Calculations on MgIn2Se4 (magnesium indium selenide) in No. 121 with r²SCAN yield a lowest optical phonon frequency at Γ (imaginary shown as negative) of 65.25 cm-1.

With r²SCAN, we obtain for the W-Pt compound WPt in No. 129 an electronic density of states near the Fermi level (within about 0.2 eV) of 0.535 states/eV per atom, a mean magnitude of the group velocity on the Fermi surface of 5.480 10⁵ m/s, a free-carrier plasma energy averaged over all directions of 6.091 eV, a basal-plane Drude plasma energy ħω_p of 6.925 eV, an intraband plasma energy for polarisation parallel to the c axis of 3.921 eV and a ρ × λ (directional average) of 9.556 10⁻¹⁶ Ω m².

Calculations on MoNi4 in I4/m with PBEsol yield a V/N of 11.2 Å3/atom. When it is measured, the volume is 11.66 Å³/atom (diffraction).

Calculations on In3Al2NP4 in Imm2 with rMS-RPBEl yield a directional harmonic mean hole mass ⟨1/mh*⟩⁻¹ of 0.411 m_e.

With r²SCAN, we obtain for R-Nb2O5 (+5.4% shear deformation between [010] and [001]) a calculated bandgap of 2.71 eV. Measurements on unstrained Nb2O5 (amorphous) find a band gap of 3.4 eV.

With PBEsol, we obtain for CaY2F8 (calcium yttrium fluoride) in No. 12 a bulk elastic modulus of 58 GPa.

With MACE-MPA-0 (machine-learned potential), we obtain for HgAg2GeTe4 in No. 121 a bulk elastic modulus of 34 GPa.

With PET-OMAD-S (machine-learned potential), we obtain for ScW2B4 (scandium tungsten boride) in No. 71 a lowest optical phonon frequency at Γ (imaginary shown as negative) of 120.6 cm-1.

With GW (G0W0 from HSE06), we obtain for LiNbO2 (lithium niobium oxide) in No. 194 (uniaxially strained by -2% along [11-20]) a calculated minimum direct band gap of 2.588 eV.

Calculations on La2RhC (lanthanum rhodium carbide) in No. 71 with MACE-MPA-0 (machine-learned potential) yield a lowest optical phonon frequency at Γ (imaginary shown as negative) of 44.58 cm-1.

Calculations on P2Te2S in No. 166 with rVV10 (remark: without LO-TO splitting) yield a highest optical phonon frequency at Γ of 315 cm-1.

With PET-OMAD-S+D3(BJ) (machine-learned potential), we obtain for BeZn2CdS4 in P-42m a V/N of 18.5 Å3/atom.

Calculations on ZrRu4Si3 (zirconium ruthenium silicide) in No. 123 with r²SCAN yield a phonon-limited basal-plane resistivity at 300 K of 22.00 μΩ cm, an e-ph resistivity at 300 K (I ∥ c) of 147.4 μΩ cm, a λ of 0.257 and a mean free path of electrons at 300 K of 18.55 nm.

With PET-OMat-S (machine-learned potential), we obtain for the Ca-La-Ni compound Ca2LaNi in No. 99 a C44 of 11.38 GPa, a ν (Hill average) of 0.314, an aggregate compressional wave velocity VP of 3.467 km/s, a shear sound speed (polycrystalline) of 1.806 km/s and a Debye temperature from elastic constants of 191.6 K.

Calculations on TaCs2OBrCl4 in No. 107 with r²SCAN yield a V/N of 31.7 Å3/atom.

Calculations on the La-Pd-Cd compound LaPd2Cd in No. 166 with WC yield a calculated bandgap of 0.00 eV.

With HISS, we obtain for the Ti-Cu compound Ti5Cu3 in No. 123 an electronic density of states near the Fermi level (within about 0.2 eV) of 0.465 states/eV per atom.

With PBEsol, we obtain for ScPdNiIn in F-43m an E_form of -0.64 eV/atom.

Calculations on BaPtP (barium platinum phosphide) in No. 187 with WC yield a (ρλ)_ab of 11.51 10⁻¹⁶ Ω m² and a c-axis resistivity scaling figure of merit (ρ0λ) of 83.98 10⁻¹⁶ Ω m².

With rVV10, we obtain for PtSnS2TeSe in No. 12 (uniaxially strained by -1.2% along [010]) a lowest optical phonon frequency at Γ (imaginary shown as negative) of 60.56 cm-1.

Calculations on Li2TiO3 in Cmmm with PBEsol yield a V/N of 9.1 Å3/atom. Experiment gives Li2TiO3 (C2/c) a volume of 8.86 Å³/atom (diffraction).

With PBEsol, we obtain for Rh2PdZn3 in P4/mmm an electronic density of states near the Fermi level (within about 0.2 eV) of 0.414 states/eV per atom.

With revTPSS, we obtain for AsNO in I212121 a calculated minimum direct band gap of 3.295 eV.

Calculations on cubic Na3Sb in Fm-3m (-1% uniaxial strain along [001]) with HSE06 yield a calculated minimum direct band gap of 1.092 eV, a strain-induced change in total energy of -0.127 meV/atom and a uniaxial stress σ (positive in tension) of -0.107 GPa. In the lab, Na3Sb (hexagonal, P63/mmc) shows a band gap of 1.1 eV (n-type photocathode).

Calculations on Au2Br3Cl in Pm (at 8 GPa) with HSE06+D3(BJ) (remark: doubtful: the run may have ended in a false, metastable or unconverged electronic or spin state) yield a calculated bandgap of 0.00 eV.

With EAM (force field), we obtain for the Cu-Al compound Cu2Al in No. 164 a V/N of 13.5 Å3/atom.

Calculations on the Sr-Y-Ga compound SrYGa2 in No. 38 (at the lattice parameters of SrCaGa2) with PBEsol yield a mean nearest-neighbor separation of 2.933 Å and a mean distance between the yttrium site and the 6 closest atoms of 3.071 Å.

Calculations on Zn3TeN4 in No. 121 with r²SCAN yield a V/N of 12.5 Å3/atom.

With PET-OMat-S+D3(BJ) (machine-learned potential), we obtain for HfSnPtSe6 in R3 a bulk elastic modulus of 41 GPa.

Calculations on EuFeGe3 (europium iron germanide) in No. 107 with PBEsol yield a mass density of 7.944 g/cm³, a mean nearest-neighbor separation of 2.428 Å, a lattice constant a of 4.255 Å, a lattice parameter c of 9.829 Å and a mean distance between the iron site and the 5 closest atoms of 2.290 Å.

With PET-MAD-S 1.6 (machine-learned potential), we obtain for Sc3Ti3Ru2Al4 in I4/mmm (remark: without LO-TO splitting) a highest optical phonon frequency at Γ of 341 cm-1.

With CAM-B3LYP, we obtain for Bi3O4Br in No. 123 a calculated bandgap of 4.82 eV.